Simulation summary

AuLi2KO2 in Imm2, orthorhombic
functional: MACE-MPA-0 (machine-learned potential)
remark: without LO-TO splitting
highest optical phonon frequency at Γ: 724 cm⁻¹

Pd2LaP2 in I4/mmm, tetragonal
functional: AM05
remark: without LO-TO splitting
highest optical phonon frequency at Γ: 403 cm⁻¹

Al3GaAs2N6 in P3m1, trigonal
functional: PET-MAD-S 1.6 (machine-learned potential)
remark: without LO-TO splitting
highest optical phonon frequency at Γ: 820 cm⁻¹

AlTlMg10 in C2, monoclinic
functional: PET-MAD-S 1.6 (machine-learned potential)
remark: without LO-TO splitting
highest optical phonon frequency at Γ: 270 cm⁻¹

cubic BAs in F-43m, cubic
functional: GFN1-xTB (tight binding)
remark: without LO-TO splitting
highest optical phonon frequency at Γ: 703 cm⁻¹
lab value: highest zone-centre phonon 697.7 cm⁻¹ (zinc blende, single crystal, Raman spectroscopy)

ordered GaTe0.5Se0.5 in R3m, rhombohedral, at 2 GPa
functional: PBE+D3(BJ)
remark: without LO-TO splitting
highest optical phonon frequency at Γ: 304 cm⁻¹

TiSi in Cmmm, orthorhombic, (010) in-plane biaxial strain of +1%
functional: GGA-PBE
remark: without LO-TO splitting
highest optical phonon frequency at Γ: 343 cm⁻¹

SrFCl in P6_3/mmc, hexagonal, using the SrFBr cell parameters
functional: SevenNet-l3i5 (machine-learned potential)
remark: without LO-TO splitting
highest optical phonon frequency at Γ: 269 cm⁻¹

hcp Re in P63/mmc, +0.8% uniaxial strain along [1-100]
functional: EAM (force field)
remark: without LO-TO splitting
highest optical phonon frequency at Γ: 249 cm⁻¹

Hg8S7Se in P3m1
functional: Stillinger-Weber (force field)
remark: without LO-TO splitting
highest optical phonon frequency at Γ: 347 cm⁻¹

SnPbO2 in P4/nmm, tetragonal, (001) in-plane biaxial strain of -1.6%
functional: PET-OMAD-S+D3(BJ) (machine-learned potential)
remark: without LO-TO splitting
highest optical phonon frequency at Γ: 512 cm⁻¹

Ba3GeTe4 in Pm-3m, cubic
functional: GGA-PBEsol
remark: without LO-TO splitting
highest optical phonon frequency at Γ: 126 cm⁻¹

BaSrO2 in R-3m, +0.75% shear strain between [0001] and [11-20]
functional: LDA
remark: without LO-TO splitting
highest optical phonon frequency at Γ: 414 cm⁻¹

ordered HfS1.5Se0.5 in P3m1, trigonal
functional: MACE-MPA-0+D3(BJ) (machine-learned potential)
remark: without LO-TO splitting
highest optical phonon frequency at Γ: 327 cm⁻¹

BiSbSe4 in Cmcm, orthorhombic
functional: PET-OMat-S (machine-learned potential)
remark: without LO-TO splitting
highest optical phonon frequency at Γ: 251 cm⁻¹

Cd5ZnS5Se in P3m1, at 1.5 GPa
functional: GGA-PBE
remark: without LO-TO splitting
highest optical phonon frequency at Γ: 295 cm⁻¹

NiAs-type CuSn in P6_3/mmc, hexagonal
functional: PET-OMat-S (machine-learned potential)
remark: without LO-TO splitting
highest optical phonon frequency at Γ: 208 cm⁻¹

InS in R3m
functional: PBE+D3(BJ)
remark: without LO-TO splitting
highest optical phonon frequency at Γ: 289 cm⁻¹
lab value: InS (Pnnm): highest zone-centre phonon 317.6 cm⁻¹ (single crystal, 300 K, Raman scattering)

Zr2Si3C5 in R3m
functional: PET-MAD-S 1.6 (machine-learned potential)
remark: without LO-TO splitting
highest optical phonon frequency at Γ: 841 cm⁻¹

4H-CdTe in P63mc
functional: GGA-PBEsol
remark: without LO-TO splitting
highest optical phonon frequency at Γ: 158 cm⁻¹
lab value: CdTe (F-43m): highest zone-centre phonon 141 cm⁻¹ (Raman scattering)

In4BN3As2 in R3m, rhombohedral
functional: PET-MAD-S 1.6 (machine-learned potential)
remark: without LO-TO splitting
highest optical phonon frequency at Γ: 1268 cm⁻¹

YIn2N3 in P-3m1
functional: PET-OMat-S (machine-learned potential)
remark: without LO-TO splitting
highest optical phonon frequency at Γ: 538 cm⁻¹

MgZnS2 in R3m
functional: GGA-PBEsol
remark: without LO-TO splitting
highest optical phonon frequency at Γ: 362 cm⁻¹

AlIn3N3Sb in Pmm2, orthorhombic
functional: PET-OMAD-S (machine-learned potential)
remark: without LO-TO splitting
highest optical phonon frequency at Γ: 573 cm⁻¹